First-principles data

crystal  symmetry  system  functional  remark  result  expt.
tetragonal TiH$_2$  -  (110) in-plane biaxial strain of -0.5%  revPBE  -  volume 7.3 Å³/atom  unstrained TiH2 (I4/mmm): volume 7.25 Å³/atom (diffraction)
AlB2-type NbB2  P6/mmm  +1.5% uniaxial strain along [1-100]  RPBE  -  volume 9.5 Å³/atom  -
wurtzite ZnSe  -  -  r2SCAN meta-GGA  -  lowest optical phonon at the zone centre (negative if imaginary) 55.20 cm⁻¹  -
In$_5$GaN$_6$  P3m1, no. 156  uniaxial strain ε = +1% along [0001]  GGA-PBE  -  volume 15.5 Å³/atom  -
PbZnSSe  R3m, no. 160  -  HSE06@PBE  -  calculated band gap 1.40 eV  -
2H-SiC  P6$_3$mc, no. 186  initialized in the wurtzite phase  PBE+D3  -  shear modulus (Hill average) 187.7 GPa; Young's modulus (Hill average) 437.8 GPa; elastic constant C11 504.4 GPa; elastic constant C12 105.1 GPa; elastic constant C13 51.65 GPa  SiC (phase not stated): shear modulus 174 GPa (ceramic, reaction bonded, density 3210 kg/m3), Young's modulus 410 GPa (ceramic, sintered)
As$_2$P$_5$I$_3$  Cm, no. 8  under 4 GPa pressure  DFT-LDA  doubtful  density of states within about 0.2 eV of the Fermi level 0.328 states/eV per atom  -
orthorhombic BeSiN$_2$  -  -  GGA-PBEsol  doubtful: it includes the strain energy of another functional's geometry  energy of formation -1.37 eV/atom  -
inverse perovskite Sc$_3$InN  -  -  GGA-PBEsol  -  density 5.071 g/cm³; mean distance to the nearest neighbour 2.393 Å; lattice constant a 4.420 Å; mean distance from the Sc site to its 2 nearest neighbours 2.210 Å  a = 4.45 Å (powder)
ordered Sc$_{0.25}$In$_{0.5}$Al$_{0.25}$N  P$\bar{4}$2m, no. 111  -  GGA-PBE  -  energy of formation -0.63 eV/atom  -
IrPtAgAl  P4mm, no. 99  -  GGA-PBE  -  energy of formation -0.22 eV/atom  -
WSSe  P$\bar{3}$m1, no. 164  (0001) in-plane biaxial strain of -1.2%  PET-OMat-S+D3(BJ) (machine-learned potential)  -  volume 18.5 Å³/atom  -
K$_2$SnBrClI$_4$  I4mm, no. 107  -  GGA-PBE  -  mean electron mass 0.51 m_e  -
YAg  Cmcm, no. 63  -  r2SCAN meta-GGA  -  volume 24.6 Å³/atom  YAg (Pm-3m): volume 23.70 Å³/atom (diffraction)
Mg$_2$CoO$_3$F  Pnma, no. 62  -  PBE+U  -  volume 12.3 Å³/atom  -
Cr$_2$Au  I4/mmm, no. 139  in the unit cell of Cr$_2$Tl  r2SCAN meta-GGA  -  density of states within about 0.2 eV of the Fermi level 1.212 states/eV per atom; mean Fermi velocity 2.783 10⁵ m/s  -
Al4P3As  Amm2  +2% biaxial strain in the (001) plane  GLLB-SC  -  mean electron mass 0.36 m_e  -
TiBr4  C2/c  -  r2SCAN+D3(BJ)  -  calculated smallest direct gap 2.051 eV  -
ThRu$_3$Si$_2$  P6/mmm, no. 191  biaxially strained by +3% in the (11$\bar{2}$0) plane, cell otherwise fixed  PET-OMat-S (machine-learned potential)  -  energy relative to the unstrained cell 39.72 meV/atom; mean in-plane stress, positive in tension 11.76 GPa  -
Mg$_3$B$_5$C  Amm2, no. 38  -  GGA-PBE  -  volume 9.2 Å³/atom  -
CrGa4  Immm  -  LDA (VWN)  not the ground state  net moment 0.36 μB/atom  -
half-Heusler ScPtSb  F$\bar{4}$3m, no. 216  -  DFT-LDA  -  lowest optical phonon at the zone centre (negative if imaginary) 165.4 cm⁻¹  -
ordered Cd$_{0.25}$Zn$_{0.75}$Te  P3m1, no. 156  -  GGA-PBEsol  -  calculated band gap 0.67 eV  -
ordered Ga$_{0.5}$Al$_{0.5}$As$_{0.5}$Sb$_{0.5}$  R3m, no. 160  -  GGA-PBEsol  without LO-TO splitting  top optical phonon 324 cm-1  -
Mg2SeTe  R3m  -  r2SCAN meta-GGA  -  bulk modulus 42 GPa  -
In$_2$AlN$_3$  Cmc2$_1$, no. 36  -  HSE06 hybrid DFT  -  calculated smallest direct gap 1.922 eV  -
ordered ZnS$_{0.75}$Se$_{0.25}$  P3m1, no. 156  -  PBE+D3(BJ)  -  calculated band gap 1.85 eV  -
tetragonal perovskite SrSnO$_3$  -  uniaxial strain ε = +2.25% along [001]  HSE06@PBE  -  calculated band gap 3.37 eV  unstrained SrSnO3 (Pnma): band gap 3.93 eV
AuIn$_3$  P6$_3$/mmc, no. 194  -  GGA-PBEsol  -  density 8.630 g/cm³; mean distance to the nearest neighbour 2.831 Å; lattice constant a 8.792 Å; lattice constant c 3.113 Å; mean distance from the Au site to its 8 nearest neighbours 2.901 Å  -
Pt3S2Se4  C2/m  -2.4% biaxial strain in the (001) plane, other dimensions held  PBE+D3(BJ)  without LO-TO splitting  top optical phonon 329 cm-1  -
ordered In$_{0.6}$Al$_{0.4}$P  R3m, no. 160  -  GFN1-xTB (tight binding)  without LO-TO splitting  top optical phonon 389 cm-1  -
Al$_2$PBr  R3m, no. 160  -  PBE+D3(BJ)  -  mean electron mass 0.42 m_e  -